First-principles data

formula & space group & system & theory & remark & result & measured \\
\hline
ordered Zn0.5Cd0.5Rh2O4 & No. 216 & - & DFT-r2SCAN & - & mixing energy relative to ZnRh2O4 and CdRh2O4 in the Fd-3m structure 14.4 meV atom⁻¹ & - \\
silver (Ag) & No. 225 & - & MACE-MPA-0 (machine-learned potential) & - & shear modulus (VRH average) 26.23 GPa; Hill Young's modulus EH 71.14 GPa; C11 100.3 GPa; C12 73.51 GPa; C44 40.98 GPa; Voigt-Reuss-Hill Poisson ratio ν_VRH 0.356 & shear modulus = 30.3 GPa (fcc), Young's modulus = 83 GPa (fcc), C11 = 124 GPa (fcc, 298 K), C12 = 93.67 GPa (300 K, adiabatic), C44 = 46.1 GPa, Poisson's ratio = 0.38 (298 K) \\
ordered BiSbSe1.5S1.5 & No. 8 & - & PBE+D3(BJ) & - & average volume per atom 25.9 Å³/atom & - \\
ordered In0.5Ga0.5Sb & No. 8 & - & r2SCAN+D3(BJ)-ATM & - & N(E) within ~0.2 eV of EF 0.362 states/eV per atom & - \\
ordered In0.5Ga0.5Te & No. 186 & 2D sheet, 1 monolayer & HSE06@PBE & - & theoretical band gap Eg 2.05 eV & - \\
NbSSe & No. 186 & 2D sheet, 1 monolayer & DFT (LDA) & doubtful & work function Φ 6.07 eV & - \\
ordered AlP0.75As0.25 & No. 160 & Ge on the As site (Ge_As), sublattice concentration 1/4 & DFT-PBEsol & - & lattice parameter a 3.895 angstrom; lattice parameter c 38.64 angstrom; ⟨dNN⟩ (dopant site, 4-fold coordination) 2.450 angstrom; change in average atomic volume 0.205 % & - \\
CGeSi2(11-20) slab & No. 156 & 6.9-Å-thick slab & PW91 & - & valence band maximum below the vacuum level 4.45 eV & - \\